Calculated properties

formula; space group; system; functional; remark; result; experimental value
MoCrNi2; P4/mmm; -; SevenNet-0 (machine-learned potential); without LO-TO splitting; ω_max(Γ) 288 cm⁻¹; -
HfSiS; P4/nmm; (001) in-plane biaxial strain of +1%; mBJ; -; computed Eg 0.2 eV; unstrained HfSiS (PbFCl-type tetragonal, P4/nmm): band gap 0 eV (metallic, no gap)
BiSbSTe2; Pm; (001) in-plane biaxial strain of +2.25%; CHGNet 0.3.0 (machine-learned potential); doubtful: it relaxed to a cell whose proportions differ from the given one's by over 8%; V/N 36 A^3/atom; -
Ba2TiSnO6; P4/mmm; -1.5% biaxial (001) strain at constant perpendicular cell length; DFT (PBEsol); -; computed smallest direct gap 2.112 eV; -
PbSnHf2O6; P4/mmm; under 3 GPa pressure; DFT (PBEsol); -; V/N 14 A^3/atom; -
TaNbC2; P-6m2; -; DFT (PBE); -; electronic DOS in a window of about ±0.4 eV centered on the Fermi energy 0.730 states/eV per atom; -
BaAg2GeS4; I-42m; (001) in-plane biaxial strain of +1%; DFT (PBEsol); -; out-of-plane strain normal to (001) -1.499 %; -
CrSi; P63/mmc; spins alternating (11-20) planes; DFT (PBEsol); -; magnetization M 0.0 μ_B/atom; -
WMoS2Te2; P3m1; (0001) in-plane biaxial strain of +3%; PBE+D3(BJ); -; lowest Γ-point phonon frequency excluding acoustic modes (imaginary reported as negative) 29.33 cm⁻¹; -
HfGeO4 (hafnium germanate); Pmmn; -; DFT (LDA); doubtful; hole effective mass mh* harmonically averaged over directions 3.266 m₀; -
B2 ScAg; Pm-3m; -; DFT (PBEsol); -; V/N 19 A^3/atom; volume 19.86 Å³/atom (diffraction)
In3PAs2; C2; ordered C2 structure with 50% unlike-atom pairs; DFT (PBE); -; computed Eg 0.0 eV; In3PAs2 (alloy, F-43m): band gap 0.7 eV (0 K, transmission edge and photoluminescence)
Nb2CS; Pmc2_1; under 4.5 GPa pressure; optB88-vdW; -; V/N 15 A^3/atom; -
Pt3Zn; Pm-3m; on the lattice of Ag3Zn; DFT (PBE); -; "electronic DOS in a window of about ±0.2 eV centered on the Fermi energy 1.087 states/eV per atom; mean carrier speed at the Fermi energy 3.687 10⁵ m/s"; -
RbSnBr3 (rubidium tin bromide); Pm-3m; (111) in-plane biaxial strain of -0.5%; PET-MAD-S 1.6+D3(BJ) (machine-learned potential); without LO-TO splitting; ω_max(Γ) 74 cm⁻¹; -
SnSiO4; P2; (100) in-plane biaxial strain of +1.2%; vdW-DF-cx; -; computed smallest direct gap 2.115 eV; -
GaAl3N4; P-43m; (001) in-plane biaxial strain of -1%; PBE+D3; -; computed Eg 3.4 eV; Al0.75Ga0.25N (alloy, wurtzite, P63mc): band gap 5.25 eV (film, 300 K, deep-UV photoluminescence)
Si2GeO6; C2; -; DFT (PBE); -; computed Eg 4.6 eV; -
Ga3AlN3Sb; Pmm2; -; PET-OMAD-S (machine-learned potential); without LO-TO splitting; ω_max(Γ) 678 cm⁻¹; -
GdFeAl; Amm2; -; PBE+U; -; V/N 19 A^3/atom; -
HfTiO4 (hafnium titanate); I-4m2; [110], [001] shear strain component = +1.5%; MACE-MPA-0+D3(BJ) (machine-learned potential); doubtful: the cells may differ in a second way, such as a distortion that only some of them made, so their differences needn't come from the stated change; "E_strain -0.273 meV per atom; shearing stress (τ) 1.149 GPa"; -
2H-tungsten disulphide; P6_3/mmc; -; optB88-vdW; without LO-TO splitting; ω_max(Γ) 425 cm⁻¹; highest zone-centre phonon 438.3 cm⁻¹ (powder, 300 K, infrared reflectance)
GeSiO4; C222_1; +1% uniaxial strain parallel to [001]; HSE06@PBE; -; computed Eg 6.1 eV; -
TiNbS4; Cmmm; -; GFN1-xTB (tight binding); -; electronic DOS in a window of about ±0.2 eV centered on the Fermi energy 1.097 states/eV per atom; -
RuCoNiGe6; Imm2; -; DFT (r2SCAN); -; formation enthalpy -0.1 eV per atom; -
AlB5N6; Cm; -1.2% biaxial strain in the (100) plane; PET-MAD-S 1.6 (machine-learned potential); -; V/N 6 A^3/atom; -
RuPtPdNi; Pmmm; -; DFT (PBEsol); -; electronic DOS in a window of about ±0.2 eV centered on the Fermi energy 1.510 states/eV per atom; -
La2LuAl3O9; Cmmm; under 3 GPa pressure; DFT (r2SCAN); -; "a-axis lattice constant 5.275 angstrom; b-axis lattice constant 15.80 angstrom; cell parameter along the c axis 3.724 angstrom; volumetric mass density 7.252 g/cm³; mean NN distance 2.006 angstrom; minimum first-shell coordination distance d_min of Al 1.852 angstrom"; -
BiInS2Te; Imm2; under 4 GPa pressure; r²SCAN+D4; -; V/N 27 A^3/atom; -
ZrVN2; P4/mmm; -; PET-OMat-S (machine-learned potential); -; bulk modulus B0 240 GPa; -
Fe2Si3; P-4c2; -0.75% uniaxial strain parallel to [100]; DFT (PBEsol); -; "cell parameter along the c axis 8.387 angstrom; volumetric mass density 5.594 g/cm³; mean NN distance 2.195 angstrom; minimum first-shell coordination distance d_min of Si 2.178 angstrom; maximum distance from Si to its first-shell neighbors 2.425 angstrom; mean strain normal to the load axis 0.284 %"; -
GaScO3; R-3; -; DFT (PBEsol); -; "volumetric mass density 5.076 g/cm³; mean NN distance 1.969 angstrom; a-axis lattice constant 5.165 angstrom; cell parameter along the c axis 13.82 angstrom; Sc-site bond length averaged over the 6 nearest neighbours 2.117 angstrom"; -